- ZnAl [P4/mmm, No. 123], (110) slab, film 11.9 angstroms in thickness: HSE density of states within about 0.2 eV of the Fermi level 0.323 states/eV per atom
- FeCo₄Pt, (101̄0)-cut slab, thickness of about 10 Å, with substitution of the outermost Co by Ni: HSE work function 4.31 eV
- AgNCO [R3̄, No. 148]: LDA calculated widest gap near the Fermi level 2.769 eV, calculated gap between filled and empty levels 2.769 eV
- 12H polytype of CdI₂ [P3̄m1, No. 164], isolated sheet, 1 layer thick: N12 calculated smallest direct gap 2.683 eV [observed: CdI2 (P63mc): smallest direct gap 3.8 eV (at an unstated temperature, by optical reflectivity, on a single crystal)]
- ordered Sn₀.₂Ge₀.₈ [Cm, No. 8], neutral Ge vacancy (site 3 of 8), supercell of 30 atoms, under germanium-rich conditions: r²SCAN (remark: doubtful: a label or description may not fit the structure that was computed) defect formation energy 2.10 eV
- WPd₃ [Pmmn, No. 59]: EAM (force field) lowest optical phonon at the zone centre (negative if imaginary) 64.29 cm⁻¹
- LaRuSn₃ [I4mm, No. 107], (100) slab, film 4.7 angstroms in thickness: LDA (remark: doubtful: it includes the strain energy of another functional's geometry) surface energy 1.08 J/m²
- CrPd14Te [P4/mmm], neutral Pd vacancy (site 3 of 5), 32-atom cell: r²SCAN density of states within about 0.4 eV of the Fermi level 1.188 states/eV per atom, spin polarisation near the Fermi level 23.98 %, largest spin moment on one atom 3.581 μB